Calculated properties

Within r²SCAN, from the optical spectrum, Ni2P in Fm-3m is found to have a plasma energy of the free electrons of 6.79 eV. Nb2In7C in R-3m, rhombohedral was studied in r²SCAN, from the optical spectrum, where its plasma energy of the free electrons equals 5.24 eV. HfRe2 in P63/mmc was studied in r²SCAN, from the optical spectrum, where its plasma energy of the free electrons equals 4.23 eV. YRuPO in P4/nmm, tetragonal (wavelength: 633, thickness: 10) was studied in r²SCAN, from the optical spectrum, where its plasma energy of the free electrons equals 2.93 eV. Within PBEsol, from the optical spectrum, PtAlGe in Pnma, orthorhombic (wavelength: 633, thickness: 10) is found to have a plasma energy of the free electrons of 5.74 eV. Within r²SCAN, from the optical spectrum, Pd6SiP in Amm2 is found to have a plasma energy of the free electrons of 4.85 eV. Mo3Si4 in I4/mmm, tetragonal (wavelength: 1550, thickness: 10) was studied in PBEsol, from the optical spectrum, where its plasma energy of the free electrons equals 2.36 eV. When CuS (P63/mmc) is measured, the plasma energy is 4.02 eV (nanostructure, Drude fit). orthorhombic CuS in Cmcm, orthorhombic (wavelength: 633, thickness: 10) was studied in PBE, from the optical spectrum, where its plasma energy of the free electrons equals 3.28 eV. LiMg2Ru in Fm-3m, cubic was studied in r²SCAN, from the optical spectrum, where its plasma energy of the free electrons equals 4.55 eV. Nb3Pd in Pm-3n, cubic was studied in r²SCAN, from the optical spectrum, where its plasma energy of the free electrons equals 3.01 eV. Sr2AlSiC6 in P-6m2, hexagonal (wavelength: 532, thickness: 10) was studied in PBEsol, from the optical spectrum, where its plasma energy of the free electrons equals 3.95 eV. Within r²SCAN, from the optical spectrum, Na2Pd in I4/mcm is found to have a plasma energy of the free electrons of 5.09 eV.